Simulation summary

Q: What does r2SCAN+SOC give for a (101̄0)-oriented surface of wurtzite InAs (film thickness 11.2 Å) (remark: doubtful: it includes the strain energy of another functional's geometry)?
A: The surface energy γ is 0.50 J m⁻².
Experimentally, InAs (F-43m) has a surface energy of 0.43 J/m² (single crystal, (110) face, indentation).

Q: What does HSE give for a C dopant on a N site (next to 3 Cr and 3 W) in CrMoW₂N₄ (space group Cm, monoclinic) (1/12 substitution) (remark: doubtful)?
A: The total spin moment ms of the cell is 7.756 μ_B.

Q: What does vdW-DF-C09 give for La2LiAg3 (space group R-3m)?
A: The average volume per atom is 22.1 Å^3/atom.

Task: estimate the optB86b-vdW result for neutral S on the Mo site (next to 6 S) in Mo₂W₂S₇Se (space group Pm, monoclinic) (24-atom host supercell, chemical potentials taken from the elemental phases) (remark: doubtful: it includes the strain energy of another functional's geometry).
Answer: defect formation enthalpy ΔHf 5.90 eV

Task: estimate the r²SCAN result for a (101)-oriented surface of Bi₂O₂Te (space group I4/mmm, tetragonal) (film thickness 7.7 Å) (remark: doubtful: it includes the strain energy of another functional's geometry).
Answer: surface energy γ 0.43 J m⁻²

Q: What does revTPSS give for neutral Y on the Sn site in AuCu3-type Sn₃Y (space group Pm3̄m, cubic) (Y-rich limit, 32-atom supercell) (remark: doubtful: it includes the strain energy of another functional's geometry)?
A: The defect formation enthalpy ΔHf is -1.36 eV.

Q: What does PET-MAD-S 1.6 (machine-learned potential) give for a Pb dopant on an In site in In₂Sc₆CN (space group Fm3̄m, cubic) (1/8 substitution)?
A: The energy of substitution is 0.06 eV.

Task: estimate the DFT-LDA result for WMoO₄Cl₄ (space group Pm, monoclinic) (remark: doubtful).
Answer: hole eff. mass (directional harmonic avg.) 1.777 m_0

Task: estimate the GGA-PBEsol result for a (112̄0)-oriented surface of InBP₂ (space group P3m1, trigonal) (film thickness 3.6 Å).
Answer: theoretical minimum direct energy gap 0.825 eV

Task: estimate the GGA-PBEsol result for a (100)-oriented surface of AuAgS (space group Cmcm, orthorhombic) (film thickness 4.5 Å).
Answer: theoretical minimum direct energy gap 2.115 eV

Task: estimate the SevenNet-l3i5 (machine-learned potential) result for CuAgO₂ (space group C2/m, monoclinic).
Answer: average volume per atom 12.8 Å^3/atom
Experimentally, CuAgO2 (R-3m) has a volume of 12.39 Å³/atom (diffraction).

Task: estimate the PET-OMat-S (machine-learned potential) result for the neutral N vacancy (next to 3 Al and 3 Ga) in Al₂GaN₃ (space group P3̄m1, trigonal) (24-atom host supercell, chemical potentials taken from the elemental phases).
Answer: defect formation enthalpy ΔHf 3.37 eV

Q: What does r²SCAN give for a (010)-oriented surface of Al₄Cu₅Ir (space group C2/m, monoclinic) (film thickness 8.0 Å)?
A: The theoretical band-gap energy is 0.00 eV.

Q: What does GGA-PBE give for a (110)-oriented surface of NaCl-type SnSb (film thickness 8.6 Å)?
A: The mean density of states in a window of roughly ±0.2 eV centred on EF is 0.586 states/eV per atom.

Q: What does GGA-PBE give for a (110)-oriented surface of GeNiSi (space group F4̄3m, cubic) (film thickness 4.0 Å)?
A: The vacuum work function is 4.56 eV.

Task: estimate the DFT-LDA result for C substituting for Ge (site 1 of 4) in SnSi3Ge4 (space group P1) (1 in 16) (remark: doubtful: it includes the strain energy of another functional's geometry).
Answer: energy of substitution 1.85 eV

Q: What does SevenNet-0 (machine-learned potential) give for Nb₂ScYO₈ (space group P2, monoclinic)?
A: The formation energy from the elements is -3.07 eV per atom.

Q: What does revPBE+D3(BJ) give for a (001)-oriented surface of rutile SnO₂ (space group P4₂/mnm, tetragonal) (film thickness 4.9 Å)?
A: The surface energy γ is 2.28 J m⁻².

Q: What does GGA-PBEsol give for a (010)-oriented surface of Co₂WVSi₂ (space group Pmc2₁, orthorhombic) (film thickness 20.4 Å)?
A: The mean density of states in a window of roughly ±0.2 eV centred on EF is 0.870 states/eV per atom.

Q: What does DFT-LDA give for a (111)-cut slab of Cr (approx. thickness 7 Å, Mn instead of the outermost Cr) (remark: doubtful)?
A: The vacuum work function is 4.40 eV.

Task: estimate the r²SCAN result for a (010)-oriented surface of VTiTa₂C₄ (space group C2/m, monoclinic) (film thickness 7.7 Å).
Answer: theoretical band-gap energy 0.00 eV

Q: What does PBE+D3(BJ) give for a neutral Te vacancy in Cd2SeTe (space group P-4m2) (under +2% of biaxial strain in the (001) plane, 32-atom cell, from the pure elements) (remark: doubtful: it includes the strain energy of another functional's geometry)?
A: The defect formation enthalpy ΔHf is 2.30 eV.

Q: What does GGA-PBEsol give for a (010)-cut slab of ZnHg₂Te₃ (≈13-Å-thick layer, film plane {110} in the underlying cubic frame, outermost Te exchanged for S)?
A: The ionization potential (IP) is 5.09 eV.

Q: What does LAK give for S substituting for N in Cs3Y3N2 (space group P-62m) (1 in 6)?
A: The mean density of states in a window of roughly ±0.4 eV centred on EF is 0.893 states/eV per atom.